First-principles data

orthorhombic Ba2CO4 (Pnma, #62) by r²SCAN → density 5.88 g/cc, formation energy with respect to competing phases 43 meV atom⁻¹, cohesive energy E_c 5.77 eV atom⁻¹
tetragonal Al2Fe2N (P-4m2, #115) by r²SCAN → density 4.95 g/cc, formation energy with respect to competing phases 442 meV atom⁻¹, cohesive energy E_c 4.61 eV atom⁻¹, density of states at the Fermi level 0.37 per eV per atom
L12 Pt3Sc by r²SCAN → V/N 15.7 Å³ per atom; vs measured: volume = 15.50 Å³/atom (diffraction)
Zr6AlTe (Cmcm) by r²SCAN → density 6.64 g/cc, formation energy with respect to competing phases 65 meV atom⁻¹, cohesive energy E_c 5.38 eV atom⁻¹, density of states at the Fermi level 0.84 per eV per atom
cubic Ni12WGe3 (Im-3m, #229) by GGA-PBEsol → formation energy per atom -0.27 eV atom⁻¹
RbLiCN2 (P4/nmm) by r2SCAN+rVV10 → V/N 16.0 Å³ per atom
AlSF7 (P-1) by r2SCAN+rVV10 → magnetization M 0.00 μ_B/atom
monoclinic BeZn4HgTe6(010) (Cm, #8) by r2SCAN+rVV10 → surface energy σ 0.38 J/m²
Li4Mg2GeSi3Te4S8 (P1) by r²SCAN → calculated band gap E_g 1.64 eV
monoclinic Ti3PbO7 (P2_1/m, #11) by HSE → formation energy per atom -2.84 eV atom⁻¹
MgNi21In6N7 (R-3) by r²SCAN → density 8.64 g/cc, formation energy with respect to competing phases 13 meV atom⁻¹, cohesive energy E_c 4.36 eV atom⁻¹, density of states at the Fermi level 0.39 per eV per atom
cubic AlLaSrGeO6 (F-43m, #216) by HSE → calculated minimum direct band gap 5.22 eV, bandgap calculated with spin–orbit coupling (SOC) 5.21 eV